DFT results

Calculations on ordered Cs0.5Na2.5Bi in P3m1 with LDA (VWN) yield a calculated occupied-unoccupied gap of 0.000 eV.
Calculations on a neutral Zn vacancy (VZn) (site 1 of 2) in TaPd5Zn4 in P4/mmm (40-atom cell, from the pure elements) with DFT (PBEsol) yield an E_form of 1.68 eV.
Calculations on Ge substituting for In (GeIn) in InAlSe3 in Cc (1 in 6) with r2SCAN+D3(BJ) yield a total spin moment per cell of 0.926 μB and a largest atomic spin magnetic moment of 0.179 μB.
With DFT-LDA, we obtain for ZrHf2Se3S3 in Cm (remark: doubtful) a conduction-band effective mass of 0.53 m₀.
Calculations on In2Al4As3Sb3 in Cm with DFT-LDA (remark: doubtful: it includes the strain energy of another functional's geometry) yield a formation enthalpy of -0.21 eV per atom.
Calculations on Ga substituting for Si in SiO2 in Pnnm (1 in 16) with r2SCAN meta-GGA (remark: doubtful: the cell isn't fully relaxed) yield a total spin moment per cell of 1 μB and a largest atomic spin magnetic moment of 0.361 μB.
Calculations on Ti substituting for vanadium (Ti_V) in kagome-staircase Ni3V2O8 (1 in 4) with r2SCAN+rVV10 yield a calculated max. energy gap near E_F of 1.124 eV and a calculated occupied-unoccupied gap of 0.000 eV. Measurements on undoped Ni3V2O8 (Kagome staircase, commensurate antiferromagnetic state, Cmce) find a band gap of 2.35 eV (single crystal, 1.6 K, optical absorption).
With vdW-DF3-opt1, we obtain for H6SeSBr2 in R3m (remark: doubtful: it relaxed to a cell whose proportions differ from the given one's by over 8%) an isotropic shear modulus μ (Hill approximation) of 9.14 GPa, a modulus of elasticity (Hill average) of 23.61 GPa, a c11 of 44.25 GPa, a c12 of 15.11 GPa, a c13 of 14.21 GPa and a c33 of 16.73 GPa.
Calculations on a neutral Mo vacancy (VMo) in Ti4MoRu3 in P4/mmm (32-atom cell) with v2-sregTM yield a mean density of states in a window of roughly ±0.4 eV centred on E_F of 0.547 states/eV per atom.
Calculations on a (100)-oriented surface of MnAg3S4 in I-42m (5.6 Å film) with DFT-LDA yield an E_vac − E_CBM of 5.25 eV.
With optB86b-vdW, we obtain for neutral antisite Hf on the Pt sublattice (HfPt) (site 3 of 4) in Hf2Pt9Bi in P4/mmm (24-atom cell, from the pure elements) (remark: doubtful: it includes the strain energy of another functional's geometry) an E_form of 0.59 eV.
Calculations on a neutral native Sn interstitial (Sn_i) in Sn3Pt2S10 in P-3m1 (45-atom cell) with r2SCAN+rVV10 (remark: doubtful) yield a total spin moment per cell of 0.229 μB and a largest atomic spin magnetic moment of 0.019 μB.